formula	symmetry	theory	formation energy per atom [eV/atom]	experiment
orthorhombic Ba2SiO4	Pnma	r2SCAN	-3.26	formation enthalpy = -2287.8 kJ/mol (298 K)
orthorhombic GdScO3	-	vdW-DF2	-3.86	-
CsPbI2Br	Pnma, #62	revPBE+D3	-1.11	-
Tl4Ta2S11	P-1	vdW-DF3-opt2	-0.61	-
CsLiSO4	Pnma	MS2	-1.95	-
potassium copper thorium sulfide K3Cu3Th2S7	Cmcm, #63	r2SCAN0	-1.65	-
lanthanum lutetium selenide La3LuSe6	Pnnm, #58	optB88-vdW	-2.08	-
smithsonite (ZnCO3)	R-3c	optB88-vdW	-1.57	formation enthalpy = -812.78 kJ/mol (298.15 K)
orthorhombic SiS2	-	r2SCANh	-0.78	formation enthalpy = -250 kJ/mol (298 K, thermochemical tables)
orthorhombic PbCl2	-	PBEsol	-1.20	formation enthalpy = -359.1 kJ/mol (C23, 298 K)
antiferroelectric orthorhombic NaNbO3	Pbcm, #57	r2SCAN+D4	-2.78	formation enthalpy = -1315.9 kJ/mol (298 K)
manganese niobium oxide MnNb2O6	Pbcn, #60	r2SCAN+D4	-2.81	-
rock-salt EuS	Fm-3m, #225	HSEsol	-2.37	formation enthalpy = -443.5 kJ/mol
corundum-type Rh2O3	-	HSE06	-0.87	Rh2O3 (phase not stated): formation enthalpy = -382.39 kJ/mol, or -0.79263 eV/atom (298 K)
brannerite-type MgV2O6	-	revPBE+D3	-2.32	formation enthalpy = -2200.5 kJ/mol, or -2.5341 eV/atom (298 K)
intermetallic CeIn3	Pm-3m, #221	BEEF-vdW	-0.42	formation enthalpy = -47.88 kcal/mol (AuCu3 type, 298 K, DTA)